Simulation summary

crystal	symmetry	case	functional	remark	result	lab value
Sr2SnTiO6	Pmm2, orthorhombic	-	rSCAN	doubtful	electron effective mass m* 1.08 mₑ	-
ZnCl2	-	atomically thin sheet, +2% in-plane biaxial strain	GGA-PBE	-	computed lowest direct bandgap 4.367 eV	-
Zn2HgSn	Cm, monoclinic	-	GGA-PBE	doubtful	Fermi velocity averaged over the Fermi surface 9.629 10⁵ m/s	-
In4ScAlN6	P3m1, trigonal	external pressure of 20 GPa	GGA-PBEsol	-	volumetric strain -10.27 %	-
CSi3	P3m1	-	LDA	-	near-Fermi-level density of states (DOS, window half-width ≈ 0.2 eV) 0.172 states/eV per atom	-
In2Al4N5Sb	P3m1, trigonal	external pressure of 2 GPa	SCAN	-	near-Fermi-level density of states (DOS, window half-width ≈ 0.4 eV) 0.106 states/eV per atom	-
Rh5B4	P6_3/mmc, hexagonal	external pressure of 15 GPa	r²SCAN	-	near-Fermi-level density of states (DOS, window half-width ≈ 0.4 eV) 0.294 states/eV per atom	-
ScCuS2	P3m1, trigonal	-	SCAN	-	computed band gap 1.13 eV	band gap = 2.05 eV (powder, diffuse reflection spectroscopy)
PdNi3Si4	Pm, monoclinic	-	GFN1-xTB (tight binding)	doubtful: it relaxed to a cell whose proportions differ from the given one's by over 8%; without LO-TO splitting	highest Γ-point phonon frequency 320 cm^-1	-
MnCoNi6	Pmm2, orthorhombic	-	LDA	-	magnetic moment 1.02 μB per atom	-
CeN	Fm-3m	-	GGA-PBE	-	mass density 7.943 g cm⁻³; mean NN distance 2.526 Å; cell length a 5.051 Å; mean distance d_avg of the 6 nearest atoms from the Ce site 2.526 Å	density = 8.09 g/cm³ (cubic, theoretical density), a = 5.021 Å (B1)
Si3C5	P-43m, cubic	-	PET-OMat-S (machine-learned potential)	-	wavenumber of the lowest-lying optical phonon at the Brillouin zone centre (negative if imaginary) 376.3 cm^-1	-